1. (100) Cs2InAlBr4Cl2 surface (I4/mmm), 11.9 Å film: HSE06@PBE (remark: doubtful: the cell's symmetry or starting geometry may have kept it from a lower structure) E_vac − E_VBM 5.69 eV
2. (110) MgCdTe2 surface (I-42d), 9.1 Å film: DFT-PBEsol E_vac − E_VBM 5.61 eV
3. BiSbSeTe2 (C2/m), sheet, 3 layers: PBE+D3 E_vac − E_VBM 4.84 eV
4. SnGeS2Se2 (Cm), nanosheet, 2 layers: revPBE+D3(BJ) E_vac − E_VBM 5.94 eV
5. (010) In3PAsSb surface (Cm), 6.5 Å film: DFT-r2SCAN E_vac − E_VBM 5.10 eV
6. (010) orthorhombic cesium lead bromide surface, 4.5 Å film: DFT-PBEsol E_vac − E_VBM 6.34 eV [experiment: CsPbBr3 (orthorhombic perovskite, Pnma): ionisation energy 6.53 eV (film, UPS with fitted band onset)]
7. SnGeS2 (Pmc21), nanosheet, 1 layer: HSE06@PBE (remark: doubtful) E_vac − E_VBM 5.00 eV
8. Ga3Se2S, nanosheet: SCAN E_vac − E_VBM 6.21 eV
9. Al2CO (P-6m2), (11-20) surface, 10.4 Å film: DFT-r2SCAN E_vac − E_VBM 5.42 eV
10. KAlF4, (100) film, about 7 Å thick (on the ordered crystal's own axes), with Cl for the outermost F: HSEsol E_vac − E_VBM 8.79 eV
11. (100) YSc4N5 surface (C2/m), 14.1 Å film: DFT-PBE E_vac − E_VBM 3.81 eV
12. (110) anatase hafnium oxide surface (I41/amd), 4.2 Å film: DFT-PBEsol E_vac − E_VBM 5.34 eV
13. (110) zinc-blende gallium antimonide surface, 4.3 Å film: DFT-PBEsol E_vac − E_VBM 4.82 eV [experiment: ionisation energy 4.76 eV (single crystal, (110) face, photoelectric threshold)]
14. (11-20) Cd2ZnTe3 surface (P3m1), 9.2 Å film: DFT (LDA) E_vac − E_VBM 5.51 eV
15. wurtzite ZnO (P63mc), (10-10) surface, 5.7 Å film: DFT-PBE E_vac − E_VBM 5.85 eV [experiment: ionisation energy 7.82 eV ((10-10) face)]
16. Ga2SeS, sheet: HSEsol (remark: doubtful) E_vac − E_VBM 6.56 eV